Simulation summary

Calculations on trigonal Hg4CdMgO6 (P3m1, No. 156) with PBEsol yield a calculated density of 8.771 g cm⁻³, a mean NN distance of 2.142 Å, a unit-cell parameter a of 3.530 Å, a lattice constant c of 18.16 Å and a mean Hg-site bond distance (CN = 4) of 2.250 Å.
With PBE, we obtain for SrSn2Si2 (P-3m1) a calculated density of 4.634 g cm⁻³, a mean NN distance of 2.818 Å, a unit-cell parameter a of 4.760 Å, a lattice constant c of 6.961 Å and a mean Sn-site bond distance (CN = 4) of 2.786 Å.
With PBE, we obtain for trigonal Co2CdMgO4 (P3m1, No. 156) (remark: not the ground state) a calculated density of 5.064 g cm⁻³, a mean NN distance of 2.007 Å, a unit-cell parameter a of 3.326 Å, a lattice constant c of 21.81 Å and a mean Co-site bond distance (CN = 4) of 1.992 Å.
With r2SCAN, we obtain for NbAu (P4/nmm) (remark: doubtful) a calculated density of 13.54 g cm⁻³.
Calculations on Pb2CdFeO4 (Pmmm) with PBEsol yield a calculated density of 9.010 g cm⁻³, a mean NN distance of 2.105 Å, a unit-cell parameter a of 3.467 Å, a lattice constant b of 4.111 Å, a lattice constant c of 8.362 Å and a mean Cd-site bond distance (CN = 4) of 2.201 Å.
With PBE, we obtain for hexagonal Si3Sb4 (P63/m, No. 176) a calculated density of 4.115 g cm⁻³, a mean NN distance of 2.651 Å, a unit-cell parameter a of 11.04 Å, a lattice constant c of 4.369 Å and a mean Sb-site bond distance (CN = 3) of 2.667 Å.
With PBE, we obtain for rhombohedral AlLiS2 (R3m, No. 160) a calculated density of 2.021 g cm⁻³, a mean NN distance of 2.243 Å, a unit-cell parameter a of 3.788 Å, a lattice constant c of 19.45 Å and a mean Al-site bond distance (CN = 4) of 2.331 Å.
With PBEsol, we obtain for rhombohedral Y2InSc2N5 (R-3m, No. 166) a calculated density of 5.918 g cm⁻³, a mean NN distance of 2.314 Å, a unit-cell parameter a of 3.312 Å, a lattice constant c of 40.10 Å and a mean Y-site bond distance (CN = 6) of 2.384 Å.
Calculations on cubic Sr4GeBr4 (P-43m, No. 215) with PBEsol yield a calculated density of 3.450 g cm⁻³, a mean NN distance of 3.054 Å, a unit-cell parameter a of 7.097 Å and a mean Sr-site bond distance (CN = 5) of 3.085 Å.
Calculations on hexagonal Ga9Co2K (P6/mmm, No. 191) with PBEsol yield a calculated density of 6.316 g cm⁻³, a mean NN distance of 2.515 Å, a unit-cell parameter a of 7.914 Å, a lattice constant c of 3.803 Å and a mean first-shell distance ⟨R⟩ for the Ga site of 2.748 Å.
Calculations on tetragonal NbScSr2O6 (P4/mmm, No. 123) with PBEsol yield a calculated density of 5.181 g cm⁻³, a mean NN distance of 2.148 Å, a unit-cell parameter a of 5.701 Å, a lattice constant c of 4.033 Å and a mean Sc-site bond distance (CN = 6) of 2.063 Å.
Calculations on rock-salt ZrN (Fm-3m) with PBEsol yield a calculated density of 7.452 g cm⁻³, a mean NN distance of 2.272 Å, a unit-cell parameter a of 4.544 Å and a mean N-site bond distance (CN = 6) of 2.272 Å. When it is measured, the density is 7.35 g/cm³ (theoretical full density) and a = 4.585 Å (fcc metal lattice, 298 K).
Calculations on Y2HfTiO7 (C2/m) (C2/m order with 100% unlike pairs) with PBE yield a calculated density of 4.947 g cm⁻³, a mean NN distance of 1.961 Å, a unit-cell parameter a of 11.70 Å, a lattice constant b of 9.545 Å, a lattice constant c of 6.800 Å and a lattice parameter β (conventional cell) of 114.2 degrees.
With PBEsol, we obtain for tetragonal CuPt2Co (I-4m2, No. 119) a calculated density of 16.18 g cm⁻³, a mean NN distance of 2.618 Å, a unit-cell parameter a of 3.702 Å, a lattice constant c of 7.678 Å and a mean Cu-site bond distance (CN = 12) of 2.651 Å.
With PBEsol, we obtain for cubic InMn3N (Pm-3m, No. 221) a calculated density of 8.653 g cm⁻³, a mean NN distance of 2.076 Å, a unit-cell parameter a of 3.834 Å and a mean Mn-site bond distance (CN = 2) of 1.917 Å. Experiment gives it a = 4.021 Å (cubic, 298 K).
Calculations on trigonal Bi2Y2SbCl (P3m1, No. 156) with r²SCAN+D3(BJ) yield a calculated density of 6.538 g cm⁻³, a mean NN distance of 3.027 Å, a unit-cell parameter a of 4.185 Å, a lattice constant c of 25.21 Å and a mean Sb-site bond distance (CN = 6) of 3.065 Å.
With r2SCAN, we obtain for rhombohedral AlBiSc2O6 (R3, No. 146) a calculated density of 6.047 g cm⁻³, a mean NN distance of 2.007 Å, a unit-cell parameter a of 5.403 Å, a lattice constant c of 13.75 Å and a mean Bi-site bond distance (CN = 6) of 2.390 Å.
Calculations on V2S2SeTe (P3m1) with rev-vdW-DF2 yield a calculated density of 5.196 g cm⁻³, a mean NN distance of 2.433 Å, a unit-cell parameter a of 3.309 Å, a lattice constant c of 12.56 Å and a mean V-site bond distance (CN = 6) of 2.478 Å.
With PBE, we obtain for rhombohedral InGa3O6 (R3, No. 146) a calculated density of 6.462 g cm⁻³, a mean NN distance of 1.975 Å, a unit-cell parameter a of 5.189 Å, a lattice constant c of 13.88 Å and a mean In-site bond distance (CN = 6) of 2.199 Å.
With PBEsol, we obtain for osbornite (TiN) (-0.5% uniaxial deformation along [110]) a calculated density of 5.543 g cm⁻³, a mean NN distance of 2.099 Å, a shortest center-to-vertex distance in the N coordination polyhedron of 2.099 Å, a distance from N to its farthest first-shell neighbor of 2.104 Å and a mean ε_trans of 0.126 %. Experimentally, unstrained TiN (face-centred cubic, Fm-3m) has a density of 5.43 g/cm³.
With PBE, we obtain for cubic Zn3MgO4 (P-43m, No. 215) (+3% uniaxial deformation along [001]) a calculated density of 4.768 g cm⁻³, a mean NN distance of 1.996 Å, a shortest center-to-vertex distance in the Zn coordination polyhedron of 2.010 Å, a distance from Zn to its farthest first-shell neighbor of 2.010 Å and a mean ε_trans of -1.251 %.
With rev-vdW-DF2, we obtain for VSiCSn (R3m) a calculated density of 5.336 g cm⁻³, a mean NN distance of 2.136 Å, a unit-cell parameter a of 3.182 Å, a lattice constant c of 44.66 Å and a mean first-shell distance ⟨R⟩ for the V site of 2.575 Å.
With PBE, we obtain for ZnTiH6 (Imma) a calculated density of 2.680 g cm⁻³, a mean NN distance of 1.403 Å, a unit-cell parameter a of 5.870 Å, a lattice constant b of 6.861 Å, a lattice constant c of 7.341 Å and a mean Ti-site bond distance (CN = 6) of 1.920 Å.
Calculations on rhombohedral W3Ti (R-3m, No. 166) with PBEsol yield a calculated density of 15.97 g cm⁻³, a mean NN distance of 2.718 Å, a unit-cell parameter a of 8.863 Å, a lattice constant c of 2.747 Å and a mean W-site bond distance (CN = 8) of 2.725 Å.
Calculations on zinc blende AlSb (+1.6% (001) biaxial strain) with PBEsol yield a calculated density of 4.163 g cm⁻³, a mean NN distance of 2.681 Å, a shortest center-to-vertex distance in the Al coordination polyhedron of 2.681 Å, a distance from Al to its farthest first-shell neighbor of 2.681 Å and a strain component in the direction normal to (001) of -1.631 %. In the lab, unstrained AlSb (zincblende, F-43m) shows a density of 4.22 g/cm³.
Calculations on orthorhombic Al3PtRu4NbTi (Amm2, No. 38) with PBEsol yield a calculated density of 9.665 g cm⁻³, a mean NN distance of 2.554 Å, a unit-cell parameter a of 3.110 Å, a lattice constant b of 4.280 Å, a lattice constant c of 21.19 Å and a mean Pt-site bond distance (CN = 14) of 2.835 Å.
Calculations on orthorhombic NiNaO2 (Cmcm, No. 63) (AFM, alternating (010) planes) with PBEsol yield a calculated density of 4.797 g cm⁻³ and a mean NN distance of 2.007 Å. In experiments on NiNaO2 (monoclinic low-temperature form, C2/m), the density is 4.72 g/cm³.
Calculations on trigonal B3N2As (P3m1, No. 156) with PBEsol yield a calculated density of 4.584 g cm⁻³, a mean NN distance of 1.632 Å, a unit-cell parameter a of 2.808 Å, a lattice constant c of 7.181 Å and a mean As-site bond distance (CN = 4) of 1.962 Å.
With PBEsol, we obtain for tetragonal SrLi4Se2Br2 (P4/mmm, No. 123) a calculated density of 3.205 g cm⁻³, a mean NN distance of 2.609 Å, a unit-cell parameter a of 4.489 Å, a lattice constant c of 11.13 Å and a mean first-shell distance ⟨R⟩ for the Br site of 2.935 Å.
Calculations on hexagonal InP (P-6m2, No. 187) with PBE yield a calculated density of 5.469 g cm⁻³, a mean NN distance of 2.812 Å, a unit-cell parameter a of 3.865 Å, a lattice constant c of 3.422 Å and a shortest In–X distance (X any atom) of 2.812 Å. When InP (F-43m) is measured, the density is 4.79 g/cm³ (theoretical density).
Calculations on alpha-GeSe (Pnma, No. 62) with rVV10 yield a calculated density of 5.020 g cm⁻³, a mean NN distance of 2.617 Å, a unit-cell parameter a of 11.27 Å, a lattice constant b of 3.945 Å, a lattice constant c of 4.511 Å and a mean Ge-site bond distance (CN = 3) of 2.629 Å. When it is measured, the density is 5.52 g/cm³ (orthorhombic) and a = 10.833, b = 3.836, c = 4.395 Å (orthorhombic alpha-GeSe, single crystal, 250.7 K, Pnma setting, single-crystal XRD, on the paper's own axes).
Calculations on CsCl-type FeCo with PBEsol yield a calculated density of 8.701 g cm⁻³, a mean NN distance of 2.423 Å, a unit-cell parameter a of 2.798 Å and a mean Fe-site bond distance (CN = 8) of 2.423 Å. Measurements on it find a density of 8.23 g/cm³ (wairauite, calculated from X-ray cell) and a = 2.85 Å (B2, 298 K).